Computed values

1. ZrScPb2 in Pmmm: PET-OMat-S (machine-learned potential) arithmetic mean of the Voigt and Reuss shear moduli 12.25 GPa, isotropic Young's modulus in the Voigt–Reuss–Hill (VRH) scheme 34.58 GPa, highest Γ-point phonon frequency of the simulation cell 203.8 cm-1, isotropic Poisson ratio (VRH) 0.412, longitudinal sound velocity v_l (polycrystalline) 2.954 km/s, transverse wave speed c_T in a polycrystalline solid 1.143 km/s
2. zinc-blende cadmium telluride: LAK arithmetic mean of the Voigt and Reuss shear moduli 14.95 GPa, isotropic Young's modulus in the Voigt–Reuss–Hill (VRH) scheme 39.37 GPa, single-crystal elastic constant C11 46.38 GPa, single-crystal elastic constant C12 30.65 GPa, single-crystal elastic constant C44 22.94 GPa; vs lab value: shear modulus = 13.9 GPa (polycrystal), Young's modulus = 37 GPa (zincblende), C11 = 53.3 GPa (cubic, single crystal, 300 K, ultrasonic or resonance frequency), C12 = 37.4 GPa (293 K), C44 = 20.2 GPa (at room temperature, on a single crystal)
3. purple plague (AuAl2): PET-MAD-S 1.6 (machine-learned potential) arithmetic mean of the Voigt and Reuss shear moduli 38.60 GPa, isotropic Young's modulus in the Voigt–Reuss–Hill (VRH) scheme 102.8 GPa, single-crystal elastic constant C11 134.7 GPa, single-crystal elastic constant C12 84.99 GPa, single-crystal elastic constant C44 51.88 GPa, isotropic Poisson ratio (VRH) 0.331
4. orthorhombic SnSi2Ge3 in Imm2: SevenNet-0 (machine-learned potential) arithmetic mean of the Voigt and Reuss shear moduli 18.78 GPa, isotropic Young's modulus in the Voigt–Reuss–Hill (VRH) scheme 50.69 GPa, isotropic Poisson ratio (VRH) 0.350, Vickers hardness (empirical model) 2.836 GPa, longitudinal sound velocity v_l (polycrystalline) 4.242 km/s, transverse wave speed c_T in a polycrystalline solid 2.039 km/s